HSE06 hybrid DFT run on Ga3AlN4 (space group Pm) finished: theoretical least direct gap = 3.76 eV; vs measured: Ga3AlN4 (alloy, P63mc): band gap 3.95 eV (film, 106 nm, 300 K, spectroscopic ellipsometry)